DFT results

crystal; space group; case; theory; remark; result; measured
ordered CdSe0.5Te0.5; No. 160; -; DFT (PBEsol); -; "crystallographic density D_x 5.747 g cm⁻³; mean nearest-neighbour (NN) spacing 2.681 angstrom; unit-cell edge length a 4.451 angstrom; c 21.80 angstrom; mean distance d_avg of the 4 nearest atoms from the Cd site 2.727 angstrom"; -
Ta2VSi6; No. 21; -; DFT (PBEsol); -; "crystallographic density D_x 7.791 g cm⁻³; mean nearest-neighbour (NN) spacing 2.516 angstrom; unit-cell edge length a 4.672 angstrom; cell parameter along the b axis 8.184 angstrom; c 6.481 angstrom; mean distance d_avg of the 10 nearest atoms from the V site 2.632 angstrom"; -
PbGe2SiO8; No. 65; -; DFT (PBEsol); -; "crystallographic density D_x 6.991 g cm⁻³; mean nearest-neighbour (NN) spacing 1.874 angstrom; unit-cell edge length a 6.257 angstrom; cell parameter along the b axis 6.451 angstrom; c 5.985 angstrom; mean distance d_avg of the 6 nearest atoms from the Pb site 2.112 angstrom"; -
ZrTaC2; No. 25; -; DFT (PBE); -; "crystallographic density D_x 9.776 g cm⁻³; mean nearest-neighbour (NN) spacing 2.281 angstrom; unit-cell edge length a 2.895 angstrom; cell parameter along the b axis 3.150 angstrom; c 5.517 angstrom; mean distance d_avg of the 12 nearest atoms from the C site 2.670 angstrom"; -
La2FeTiO6; No. 123; -; DFT (PBE); doubtful: the cells may be in different spin or electronic states, so their differences needn't come from the stated change; "crystallographic density D_x 6.641 g cm⁻³; mean nearest-neighbour (NN) spacing 2.107 angstrom; unit-cell edge length a 5.521 angstrom; c 3.917 angstrom"; -
BaPbTi2O6; No. 225; -; DFT (PBEsol); -; "crystallographic density D_x 7.206 g cm⁻³; mean nearest-neighbour (NN) spacing 2.140 angstrom; unit-cell edge length a 7.907 angstrom; mean distance d_avg of the 12 nearest atoms from the Pb site 2.796 angstrom"; -
Bi2MnAlO6; Amm2; -; DFT (PBEsol); -; "crystallographic density D_x 8.449 g cm⁻³; mean nearest-neighbour (NN) spacing 1.945 angstrom; unit-cell edge length a 7.559 angstrom; cell parameter along the b axis 5.467 angstrom; c 5.668 angstrom; mean distance d_avg of the 4 nearest atoms from the Mn site 1.941 angstrom"; -
cubic BaSnO3; -; -; DFT (PBE); -; "crystallographic density D_x 6.902 g cm⁻³; mean nearest-neighbour (NN) spacing 2.264 angstrom; unit-cell edge length a 4.182 angstrom; mean distance d_avg of the 6 nearest atoms from the Sn site 2.091 angstrom"; density 7.24 g/cm³ (cubic, 298 K), a = 4.1 Å (perovskite)
α-GeSe; No. 62; -; rev-vdW-DF2; -; "crystallographic density D_x 5.368 g cm⁻³; mean nearest-neighbour (NN) spacing 2.589 angstrom; unit-cell edge length a 11.00 angstrom; cell parameter along the b axis 3.891 angstrom; c 4.381 angstrom; min. NN distance for Ge 2.589 angstrom"; density 5.6 g/cm³ (orthorhombic, 298 K), a = 10.82, b = 3.85, c = 4.4 Å (diffraction, on the paper's own axes)
hawleyite (CdS); -; +2% biaxial strain in the (001) plane; DFT (PBE); -; "crystallographic density D_x 4.562 g cm⁻³; mean nearest-neighbour (NN) spacing 2.577 angstrom; minimum first-shell distance around S 2.577 angstrom; longest S–neighbour distance in the first coordination sphere 2.577 angstrom; lattice strain perpendicular to the (001) planes -2.877 %"; unstrained CdS (cubic, F-43m): density 4.83 g/cm³ (298 K)
α-MnSO4; -; spins alternating (001) planes; r2SCAN meta-GGA; -; "crystallographic density D_x 3.486 g cm⁻³; mean nearest-neighbour (NN) spacing 1.577 angstrom"; MnSO4 (α, Cmcm): density 3.46 g/cm³ (X-ray density, from lattice constants)
GaMn; No. 221; -; DFT (PBE); not the ground state; "crystallographic density D_x 7.279 g cm⁻³; mean nearest-neighbour (NN) spacing 2.643 angstrom; unit-cell edge length a 3.052 angstrom; mean distance d_avg of the 12 nearest atoms from the Ga site 2.780 angstrom"; -
ZrSiTe; P4/nmm; -; DFT (PBE); -; "crystallographic density D_x 5.978 g cm⁻³; mean nearest-neighbour (NN) spacing 2.792 angstrom; unit-cell edge length a 3.691 angstrom; mean distance d_avg of the 5 nearest atoms from the Te site 3.094 angstrom"; density 6.309 g/cm³ (tetragonal, X-ray density from lattice parameters), a = 3.69, c = 9.496 Å (tetragonal, single crystal)
ReTiS2Se2; No. 156; -; rev-vdW-DF2; -; "crystallographic density D_x 6.454 g cm⁻³; mean nearest-neighbour (NN) spacing 2.452 angstrom; unit-cell edge length a 3.376 angstrom; c 11.89 angstrom; mean distance d_avg of the 6 nearest atoms from the Re site 2.482 angstrom"; -
HfWSe8; P422; -; DFT (PBE); -; "crystallographic density D_x 7.063 g cm⁻³; mean nearest-neighbour (NN) spacing 2.592 angstrom; unit-cell edge length a 5.974 angstrom; c 6.548 angstrom; mean distance d_avg of the 5 nearest atoms from the Se site 2.810 angstrom"; -
MoCoAl; P31m; -; DFT (PBE); -; "crystallographic density D_x 7.352 g cm⁻³; mean nearest-neighbour (NN) spacing 2.443 angstrom; unit-cell edge length a 6.200 angstrom; c 3.701 angstrom; mean distance d_avg of the 9 nearest atoms from the Al site 2.529 angstrom"; -